Computed values

According to PBE+D3, a Se-on-Te substitution in Ag2Mg3Te4 (space group P-43m) (1 out of 16) (remark: doubtful: it includes the strain energy of another functional's geometry) has a substitutional energy of -0.62 eV. As measured, InAu3 (Pmmn) has a = 4.746, b = 5.864, c = 5.168 Å (diffraction, on the paper's own axes). At the GGA-PBEsol level, InAu3 (space group Pmmn) shows a unit-cell edge length a of 4.703 Å, a b of 5.903 Å, a unit-cell edge length c of 5.138 Å, a density of 16.43 g/cm^3, a mean nearest-neighbour distance of 2.902 Å and a closest atom–atom distance of 2.898 Å. At the GGA-PBEsol level, Ge(001) (10.0 Å slab, dangling bonds saturated with H) shows an E_surf with the bulk solid and H2 molecules as reference states of 0.602 J m-2. At the LDA level, a nanosheet of ordered GeS0.25Se0.75 (space group Pmc2_1) (layer count 1) shows a calculated Eg (direct) of 0.947 eV. At the MS2 level, MoW6(11-20) (space group R-3) (6.0 Å thick layer) (remark: doubtful: it includes the strain energy of another functional's geometry) shows a surface energy σ of 4.09 J m-2. At the WC level, a (11-20)-cut slab of BaSi2 (around 10 angstroms thick, outermost barium swapped out for lanthanum) shows a calculated bandgap of 0.00 eV. According to GGA-PBEsol, the (11-20) surface of MgCd3S2Te2 (space group R3m) (10.8 Å film) has a mean nearest-neighbour distance of 2.574 Å, a slab thickness d between the centres of the outermost atoms of 9.702 Å and a closest atom–atom distance of 2.373 Å. According to SevenNet-0 (machine-learned potential), Al2Ti(001) (space group Cmcm) (9.4 Å thick layer) has a surface energy σ of 1.43 J m-2. At the GGA-PBEsol level, zinc-blende Si0.5Ge0.5 shows an atomic volume of 21.3 Å^3/atom. At the GGA-PBE level, the neutral Se vacancy in CuLaOSe (space group P4/nmm) (32-atom simulation cell) shows an avg. 1NN radial relaxation around the defect (+ outward, − inward) of -0.338 Å and a maximum host-atom displacement of 0.933 Å. According to LDA, NiPtCoFe3 (space group P3m1) has a unit-cell edge length a of 3.974 Å and a unit-cell edge length c of 4.960 Å. According to GGA-PBE, ordered In0.25Ga0.75P (space group Cm) has an atomic volume of 22.2 Å^3/atom. At the vdW-DF-cx level, WNbTe4 (space group Cm) (remark: doubtful: it includes the strain energy of another functional's geometry) shows a heat of formation of -0.25 eV per atom. At the MACE-MPA-0 (machine-learned potential) level, Al4Co6TiTa (space group Pmm2) shows a heat of formation of -0.51 eV per atom. According to LDA, a nanosheet of ordered GaTe0.5Se0.5 (space group R3m) (layer count 1) (remark: doubtful) has an electron affinity of 4.00 eV. At the GGA-PBE level, a Mo-on-Fe substitution (site 1 of 2) in NiCoFe2B4 (space group Pm) (1 out of 8) shows a unit-cell edge length a of 4.036 Å, a b of 2.992 Å, a unit-cell edge length c of 5.358 Å, a ⟨d⟩ from the doped site to its 7 NNs of 2.234 Å and a relative change in mean atomic volume of 2.543 %. At the GGA-PBEsol level, ordered Si0.5Ge0.5O2 (space group P2_1) shows an atomic volume of 15.6 Å^3/atom. According to r²SCAN, the (010) surface of Al5PAs3Sb (space group Cm) (8.1 Å film) has a mean nearest-neighbour distance of 2.417 Å, a slab thickness d between the centres of the outermost atoms of 7.128 Å and a closest atom–atom distance of 2.317 Å. According to GGA-PBEsol, the neutral N vacancy (site 3 of 4) in GeSi2N4 (space group P2_1/m) (28-atom simulation cell) (remark: doubtful) has a cell spin magnetic moment of 0.500 μ_B and a max. atomic spin moment ms of 0.074 μ_B. According to optB86b-vdW, ordered Zr0.5Ti0.5GeSi(100) (space group C2) (10.9 Å thick layer) (remark: doubtful: it includes the strain energy of another functional's geometry) has a surface energy σ of 1.75 J m-2. According to PBE+D3(BJ), the neutral S vacancy (site 8 of 9) in ordered HfS1.8Se0.2 (space group P3m1) (45-atom simulation cell) has an avg. 1NN radial relaxation around the defect (+ outward, − inward) of 0.317 Å and a maximum host-atom displacement of 0.336 Å. At the rev-vdW-DF2 level, GeBiSbTe4 (space group R3m) shows an atomic volume of 31.8 Å^3/atom. According to GGA-PBEsol, SnCu2Au(001) (space group Cmcm) (8.8 Å thick layer) (remark: doubtful) has a density of states N(E) averaged over approximately EF ± 0.2 eV of 0.319 states/eV per atom. According to vdW-DF-C09, a neutral Ti vacancy (site 2 of 2) in HfNbTi2O8 (space group Cmm2) (24-atom cell) has a cell spin magnetic moment of 0.003 μ_B and a max. atomic spin moment ms of 0.001 μ_B. According to GGA-PBE, SnMg2Li(010) (space group Cm) (6.7 Å thick layer) (remark: doubtful: it includes the strain energy of another functional's geometry) has a surface energy σ of 0.39 J m-2. At the GGA-PBE level, a C-on-N substitution (site 4 of 4) in alpha-Ge3N4 (1 out of 16) shows a cell spin magnetic moment of 1 μ_B and a max. atomic spin moment ms of 0.641 μ_B. At the r²SCAN level, InBP2 (space group P3m1) shows a density of states N(E) averaged over approximately EF ± 0.2 eV of 0.046 states/eV per atom. According to GGA-PBEsol, NiPtSi2(010) (space group Pmn2_1) (10.8 Å thick layer) has an E_vac − EF of 4.93 eV. Experiment gives Ni (Fm-3m) a saturation moment per atom of 0.6 μB (fcc). At the GGA-PBE level, Ni shows a net magnetization of 0.62 μB/atom. At the GGA-PBE level, ordered Al0.75In0.25P0.25As0.5Sb0.25 (space group Pmm2) shows an atomic volume of 25.8 Å^3/atom. According to GGA-PBE, the (11-20) surface of GeSi2 (space group P3m1) (7.9 Å film, hydrogen-capped) has a calculated bandgap of 1.25 eV. At the r²SCAN+D3(BJ) level, an Y-on-Hf substitution in ordered Hf0.5Zr0.5O2 (space group P-4m2) (25% Y substitution) shows a cell spin magnetic moment of 1 μ_B and a max. atomic spin moment ms of 0.081 μ_B.